Simulation summary

Formula & Symmetry & System & Theory & Computed smallest direct gap [eV] & measured \\
\hline
rhombohedral ordered Sn$_{0.8}$Ge$_{0.2}$Se$_{0.2}$Te$_{0.8}$ & R3m & - & DFT-HSE06 & 0.604 & - \\
orthorhombic HInO$_2$ & Pmn2$_1$ & (100) surface plane, thickness t = 9.9 Å & PBEsol+D3(BJ) & 1.727 & HInO2 (Pmn21): optical gap 3.7 eV (at an unstated temperature, by diffuse reflectance, on a powder) \\
titanium dioxide(B) & C2/m & (001) surface plane, thickness t = 18.8 Å & DFT-PBE & 2.851 & bulk TiO2 (anatase, I41/amd): smallest direct gap 3.98 eV (experiment quoted from earlier work) \\
scheelite-type zirconium germanate & - & (001) surface plane, thickness t = 5.3 Å & PBE0@PBE & 6.243 & - \\
rhombohedral ordered Sn$_{0.5}$Ge$_{0.5}$Se$_{0.5}$Te$_{0.5}$ & R3m & (11$\bar{2}$0) surface plane, thickness t = 4.2 Å & HSE03 & 1.236 & - \\
Mg$_3$H$_2$Cl$_4$ & - & (100) surface slab, slab thickness of about 7 Å, indexed in the ordered cell, Cl atoms nearest the surface replaced with I & PBE+D3(BJ) & 2.481 & - \\
rutile-type ZrO2 & P42/mnm & (100) surface, 9.8 Å film & HSE06@PBE & 5.876 & bulk ZrO2 (monoclinic, P21/c): smallest direct gap 5.3 eV (electron energy loss spectroscopy) \\
AlHfN2F & P-6m2 & (11-20) surface, 8.3 Å film & PBE0@PBE & 2.375 & - \\
monoclinic Sn$_2$Ge$_2$C & Cm & (010) surface plane, thickness t = 7.9 Å & PBEsol+D3(BJ) & 0.254 & - \\
zinc-blende AlAs & F-43m & (110) surface, 8.0 Å film & HSE06@PBE & 2.375 & bulk AlAs (zinc blende, F-43m): smallest direct gap 2.9 eV (photoresponse of surface barrier contact) \\
ZrSnS4 & P2/m & - & HSE03 & 1.105 & - \\
orthorhombic lithium metagermanate (Li$_2$GeO$_3$) & Cmc2$_1$ & (100) surface plane, thickness t = 4.8 Å & DFT-PBE & 3.572 & bulk Li2GeO3 (Cmc21): optical gap 6.0 eV \\